Simulation summary

With DFT (PBEsol), we obtain for Co2NiSn (P4/mmm) (on the lattice of Pd2NiSn) a softest optical mode frequency at q = 0 (negative if unstable) of -44.13 cm-1. Calculations on monoclinic C4MnNS5 (C2/c) (at 2 GPa) with hybrid DFT (HSE06) yield an effective mass of electrons of 1.98 mₑ. With DFT (PBEsol), we obtain for tetragonal AgInTe2 (I-42d) (under biaxial strain of +0.5% in the (100) plane) an average volume per atom of 33.1 Å³ per atom. Measurements on unstrained AgInTe2 (I-42d) find a volume of 33.02 Å³/atom (diffraction). Calculations on monoclinic MnFeV3O10 (C2/m) with DFT (r2SCAN) yield a largest atomic spin magnetic moment of 4.430 μ_B. With AM05, we obtain for orthorhombic Zr3Fe2Cu (Cmmm) (+2% biaxial strain in (001), no Poisson relaxation) a computed band gap Eg of 0.00 eV. Calculations on Cr2NbWN4 (P3m1) with SCAN yield a N(E) within ~0.2 eV of EF of 0.366 states/eV per atom. Calculations on tetragonal Sc4IrCo (P4/mmm) with PBEsol+SOC yield a net magnetization of 0.11 Bohr magnetons per atom. With HISS, we obtain for rhombohedral Cd3Zn2STe4 (R3m) an average volume per atom of 30.3 Å³ per atom. With M11, we obtain for triclinic C6H8Cl6Cu2N4 (P-1) (under biaxial strain of -0.8% in the (001) plane) (remark: not the ground state) a net magnetization of 0.08 Bohr magnetons per atom. With hybrid DFT (HSE06), we obtain for AuGaS2 (I-42d) an effective mass of electrons of 0.12 mₑ. Calculations on orthorhombic FeRuO4 (Imm2) with CHGNet 0.3.0 (machine-learned potential) (remark: without LO-TO splitting) yield a maximum zone-center phonon frequency (no LO-TO splitting) of 571 cm-1. Calculations on rhombohedral PbAl2ZrO6 (R32) with DFT-LDA (remark: doubtful: it includes the strain energy of another functional's geometry) yield a ΔHf of -2.92 eV/atom. With DFT (PBEsol), we obtain for U2NiHgSn2 (P-6m2) a D_calc of 13.09 g/cm3, a mean distance to the closest neighbouring atom of 2.753 Å, an a of 4.918 Å, a lattice parameter c of 5.892 Å and an average nearest-neighbor distance at the 11-coordinate Hg site of 3.103 Å. With hybrid DFT (HSE06), we obtain for Ba7Y3C2 (Cmmm) (remark: doubtful: it includes the strain energy of another functional's geometry) a ΔHf of 0.65 eV/atom. With hybrid DFT (HSE06), we obtain for rhombohedral MgTiF6 (R-3) (remark: doubtful: the cell may not be fully relaxed) a bulk elastic modulus of 48 GPa. Calculations on monoclinic LiTl2CoF6 (C2/c) with PBE+U yield a largest atomic spin magnetic moment of 3.250 μ_B.